HSE06 hybrid DFT predicts that a (010) slab of BiSb3Te6 [P21/m] (6.4-Å-thick slab) (remark: doubtful) has a computed energy band gap of 0.4 eV. In experiments on bulk BiSb3Te6 (alloy, R-3m), the band gap is 0.17 eV (FTIR absorption edge).

DFT-LDA gives a (001) slab of MgInBr3 [Pnma] (7.6-Å-thick slab) an ionization energy of 6.5 eV.

r2SCAN meta-GGA predicts that the (100) surface of Zr2N2O [I4/mmm] (10.0 Å film) has an ionization energy of 4.8 eV.

HSE06 hybrid DFT gives a (100) slab of Pb2CdSeTe2 [Imm2] (8.7-Å-thick slab) a computed energy band gap of 1.0 eV.

r2SCAN+D3(BJ)-ATM+SOC predicts that a neutral Ti vacancy (site 3 of 3) in TiWCN [P3] (36 atoms per supercell) has a near-Fermi-level density of states (DOS, window half-width ≈ 0.4 eV) of 0.370 states/eV per atom.

DFT (PBEsol) predicts that a neutral Ag vacancy (next to 4 Ag and 8 Al) in Ag4Al5 [C2/m] (27-atom cell) has a near-Fermi-level density of states (DOS, window half-width ≈ 0.4 eV) of 0.308 states/eV per atom.

HSE06 hybrid DFT gives a neutral N vacancy (next to 6 Ti) in HfTiInN [P-3m1] (32 atoms per supercell) a near-Fermi-level density of states (DOS, window half-width ≈ 0.4 eV) of 0.375 states/eV per atom.

DFT (PBEsol) predicts that Ba2CaB2Se6 [C2/m] (remark: doubtful) has a hole eff. mass (directional harmonic avg.) of 0.521 m₀.